Computed values

Formula  Space group  Case  Theory  Calculated smallest direct gap [eV]  expt.
InScN2  P4/mmm, #123  -  PBEsol  0.883  -
B2AlN3 (1 0 0)  I-4m2, #119  d_slab = 5.4 Å  PBE0@PBE  5.035  -
KNa2Cl3  Immm  -  WC  4.985  -
NbLaO4 (0 0 1)  I4_1/a, #88  d_slab = 5.8 Å  PBEsol  4.180  bulk NbLaO4 (monoclinic fergusonite, C2/c): band gap 4.35 eV (powder, UV-vis diffuse reflectance)
PbSO3  P21/m  (010) surface, 5.4 Å film  HSE06@PBE  4.485  -
AlInN2 (0 1 0)  Pmc2_1, #26  d_slab = 17.4 Å  PBE0@PBE  2.792  Al0.5In0.5N (alloy, wurtzite, P63mc): optical gap 2.56 eV (film, sputtered on sapphire, degenerate n-type 10^20-10^21 cm-3, Burstein-Moss shifted)
ThOSe (1 0 0)  P4/nmm, #129  d_slab = 10.0 Å  LDA  1.365  bulk ThOSe (P4/nmm): band gap 1.65 eV (single crystal, single-crystal optical absorption)
SbGaSe2Te  C2/m  sheet, 2 layers  PBE+D3(BJ)  0.554  -
ZrHfS4  C2/m, #12  2D form, layer count 3  PBEsol  0.898  -
Ge2SSe  Pmc2_1, #26  2D form, layer count 3  LDA  1.073  bulk Ge2SSe (alloy, Pnma): smallest direct gap 1.38 eV (polarised absorption and photoreflectance)
CuScTe2 (11-20)  P3m1, #156  d_slab = 8.5 Å  RPBE  1.086  -
MoSSe  Cm, #8  2D form, layer count 4  HSE06@PBE  1.990  -
SnSiO4 (1 0 0)  P-42_1m, #113  d_slab = 8.9 Å  LDA  1.956  -
matlockite-type BaFCl  P4/nmm  (100) surface, 4.3 Å film  r2SCAN  6.389  -
MgGeN2  P3m1  (11-20) surface, 6.4 Å film  HSE06@PBE  2.332  MgGeN2 (Pna21): band gap 4.28 eV (film, optical transmittance)
Sc3InAlN5  I4mm  (110) surface, 4.4 Å film  LDA  0.773  -